DFT results

| Crystal | Space group | Method | Remark | Result | measured |
|---|---|---|---|---|---|
| hexagonal KBH₄ | P6₃mc, No. 186 | r2SCAN meta-GGA | without LO-TO splitting | highest-frequency Γ mode without LO–TO splitting 2409 1/cm | KBH4 (Fm-3m): highest zone-centre phonon = 2312 cm⁻¹ (powder, 295 K, Raman) |
| orthorhombic BiMg₂VO₆ | Cmcm, No. 63 | r²SCAN, of the electrons alone, at long wavelengths | - | refractive index 1.931; optical anisotropy Δn 0.156 | - |
| cubic Ba₄PtS₃ | Pm3̄m, No. 221 | r2SCAN meta-GGA | - | cell volume per atom 33.0 Å³/atom | - |
| orthorhombic CaBrCl | Pca2₁, No. 29 | r²SCAN+rVV10 | - | total magnetic moment per atom 0.00 μB/atom | - |
| rhombohedral Tl₃(TeO₃)F | R3, No. 146 | r²SCAN+rVV10 | - | heat of formation -1.22 eV atom⁻¹ | - |
| orthorhombic HfSbTe | Immm, No. 71 | r²SCAN+D4 | - | heat of formation -0.75 eV atom⁻¹ | - |
| orthorhombic SO₂ | Aea2, No. 41 | the Bethe-Salpeter equation (on r²SCAN's bands) | - | BSE-calculated electron–hole binding energy of the lowest-lying spin-singlet exciton 3.408 eV; energy offset ΔE of the lowest optically bright exciton from the lowest singlet state 0.000 meV; singlet–triplet exchange splitting of the lowest exciton 1164.5 meV | - |
| cubic Tl₃NbO₄ | I4̄3m, No. 217 | r2SCAN meta-GGA | - | heat of formation -1.61 eV atom⁻¹ | - |